Calculated properties

crystal	symmetry	system	theory	remark	result	experimental value
cubic copper(I) nitride	-	Hf_Cu, 1 out of 24	r2SCAN+rVV10	doubtful	ΔE_sub -0.19 eV	-
A15 Mo3Pt	-	-	r²SCAN	-	electronic DOS in a window of about ±0.4 eV centered on the Fermi energy 0.926 states/eV per atom	-
cubic RhNi3(111)	Pm-3m	8.2 Å slab	rVV10	-	calculated bandgap energy 0.00 eV	-
Zr3O	-	(10-10) surface slab, roughly 8 angstroms thick	PBEsol	-	calculated bandgap energy 0.00 eV	-
B2 PdAl	-	Pt_Pd, 1 out of 16	PBEsol	-	electronic DOS in a window of about ±0.4 eV centered on the Fermi energy 0.337 states/eV per atom	-
monoclinic AgSbSe3(100)	C2/m	20.4 Å slab	HSE12s	-	calculated bandgap energy 0.00 eV	-
CdTe	Pbca	-	r2SCAN+rVV10	-	formation enthalpy -0.46 eV/atom	CdTe (F-43m): formation enthalpy -92 kJ/mol, or -0.477 eV/atom (298 K)
orthorhombic V5Si	Cmmm	-	r²SCAN	-	formation enthalpy -0.28 eV/atom	-
monoclinic La2CrO6	C2/c	Cl_O (site 3 of 3), 1 out of 24	r2SCAN+rVV10	doubtful	calculated largest eigenvalue gap in the neighborhood of the Fermi level 1.646 eV	undoped La2CrO6 (C2/c): band gap 2.39 eV (powder, diffuse reflectance absorption edge)
trigonal TiMnTe4	P-3m1	Nb_Ti, 1 out of 4	r²SCAN	-	electronic DOS in a window of about ±0.4 eV centered on the Fermi energy 0.499 states/eV per atom; spin polarisation in the vicinity of the Fermi level 36.05 %; largest atomic spin magnetic moment 3.631 μB	-
GeBi4S7	Cm	As substituting for Bi (site 2 of 4), 1 in 12	HSE06	doubtful: it includes the strain energy of another functional's geometry	ΔE_sub 0.53 eV	-
monoclinic Cs2RbI3Br6	C2/m	-	HSE06	-	formation enthalpy -1.10 eV/atom	-
tetragonal Ca4GeP	P4/mmm	Cd_Ca, 1 out of 16	LDA	-	electronic DOS in a window of about ±0.4 eV centered on the Fermi energy 0.443 states/eV per atom	-
SrTi2O5	C2	neutral O vacancy (site 5 of 8), 48-atom cell, from the pure elements	r2SCAN+D3(BJ)	doubtful: it includes the strain energy of another functional's geometry	E_form 6.02 eV	-
La2Y3Pt2	P-1	-	PBEsol	-	mean atomic volume 27.1 Å3/atom	-
Ni3Si	I4/mmm	neutral Ni vacancy (site 1 of 3), 32-atom cell	r²SCAN	-	electronic DOS in a window of about ±0.4 eV centered on the Fermi energy 0.880 states/eV per atom	-
tetragonal In4AlP3Sb2(100)	I-4m2	4.3 Å slab	r2SCAN+D3(BJ)-ATM	-	ionisation energy 4.90 eV	-
trigonal Fe9PtPd2(0001)	P-3m1	6.4 Å slab	r²SCAN	doubtful	spin polarisation in the vicinity of the Fermi level -83.97 %	-
rhombohedral Pb6Sn2Se2AsTe5	R3m	middle pair	HSE06	-	calculated largest eigenvalue gap in the neighborhood of the Fermi level 0.535 eV; calculated E_LUMO − E_HOMO 0.000 eV	-
Pt2GeSn	Pmmn	(001) surface, 13.7 Å film	PBEsol	doubtful	workfunction 4.46 eV	-
tetragonal Rh5Pt4(001)	I4/mmm	7.7 Å slab	r2SCAN+SOC	-	workfunction 5.36 eV	-
HfGe2SiO8	C2/m	neutral Ge vacancy, 24-atom cell	HSE06	-	average outward displacement of the defect's nearest neighbors 0.107 Å; largest displacement of a host atom 0.508 Å	-
monoclinic Fe3Pt2Ni(010)	C2/m	7.9 Å slab	PET-OMat-S (machine-learned potential)	-	surface formation energy 2.13 J/m2	-
monoclinic In4Al2N3P3	Cm	neutral V_In (next to 3 N and 1 P), pure-element reservoirs, 36-atom supercell	r2SCAN+SOC	doubtful: it includes the strain energy of another functional's geometry	E_form 3.12 eV	-